Computed values

When Bi substituting for Mo in W2MoTe6 (P-6m2) (1 in 4) is calculated with r²SCAN+rVV10, the a is 3.577 angstrom, the cell parameter along the c axis is 22.21 angstrom, the average distance from the dopant site to its 6 nearest neighbors is 3.007 angstrom and the atomic volume change ΔΩ/Ω0 is 3.004 %.

We ran PBEsol on a (010) slab of Ni5Mg (Cmmm) (10.7 Å thick) and found that its specific surface energy is 2.72 J/m2.

When the (11-20) surface of NaLuSe2 (R-3m) (4.0 Å film) is calculated with HSE06, the average nearest-neighbor distance ⟨dNN⟩ is 2.711 angstrom, the film thickness t from the outermost nuclear positions is 2.400 angstrom and the shortest interatomic distance d_min is 2.653 angstrom.

We ran r2SCAN on a (110) slab of In4AgLa5 (P4/mmm) (10.4 Å thick) and found that its WF is 2.85 eV.

We ran HSE06 on Cr_Ru in RuPdF6 (R-3) (1/4 substitution) (remark: doubtful: the cell isn't fully relaxed) and found that its electronic density of states near the Fermi level (within about 0.4 eV) is 0.011 states/eV per atom, its net spin magnetisation per cell is 0.000 Bohr magnetons and its largest local spin magnetic moment μ_spin is 1.698 Bohr magnetons.

When ZrKO3 (C2/m) is calculated with HSE06, the bulk modulus is 108 GPa.

When a (100) slab of Y2CaO2 (I4/mmm) (9.7 Å thick) is calculated with r2SCAN, the average nearest-neighbor distance ⟨dNN⟩ is 2.458 angstrom, the film thickness t from the outermost nuclear positions is 7.783 angstrom and the shortest interatomic distance d_min is 2.150 angstrom.

When Vac_Br⁰ in ordered LiCl0.5Br0.5 (P-4m2) (32-atom simulation cell) is calculated with LC-ωPBE, the calculated energy gap between occupied and unoccupied states is 5.938 eV, the net spin magnetisation per cell is 1 Bohr magnetons and the largest local spin magnetic moment μ_spin is 0.012 Bohr magnetons.

When BiNO4 (Aem2) is calculated with r²SCAN+D3(BJ)-ATM, the me* is 0.88 m_e.

We ran r²SCAN+D3(BJ)-ATM on Au_Nb (site 1 of 2) in bismuth niobate (BiNbO4) (P-1) (1/4 substitution) and found that its calculated maximum gap around the Fermi energy is 1.005 eV and its calculated energy gap between occupied and unoccupied states is 0.958 eV. As measured, undoped BiNbO4 (P-1) has a band gap of 3.36 eV (powder, diffuse reflectance).

When Se substituting for As (site 4 of 4) in In2Ga3AlAs6 (Pmm2) (1 in 12) is calculated with HSE06, the calculated maximum gap around the Fermi energy is 0.658 eV and the calculated energy gap between occupied and unoccupied states is 0.000 eV.

We ran r2SCAN on a (110) slab of Al2Pt3La (Cmcm) (12.7 Å thick) and found that its electronic density of states near the Fermi level (within about 0.2 eV) is 0.491 states/eV per atom.